DFT results

CsNa2NbO4 (I-42m, #121), -2% biaxial strain in the (001) plane
functional: BLYP+D3(BJ)
total (electronic + ionic) dielectric constant: 6.0

2H-MoTe2 (P63/mmc), -2% biaxial strain in the (0001) plane
functional: rev-vdW-DF2
lowest zone-center optical phonon frequency (negative if imaginary): 25.20 cm⁻¹
orientation-averaged phonon thermal conductivity at 300 K: 16.45 W/m·K
lattice contribution to the thermal conductivity normal to the c axis at 300 K: 23.34 W/m·K
κ_L along the c axis at 300 K: 2.668 W/m·K
Tr(κ_L)/3 at 300 K with zero isotopic mass variance: 17.48 W/m·K
measured: unstrained MoTe2 (P63/mmc): thermal conductivity = 2.5 W/(m K) (single crystal, along c, 300 K, TDTR), thermal conductivity = 19 W/(m K) (single crystal, in the basal plane, 300 K, beam-offset TDTR)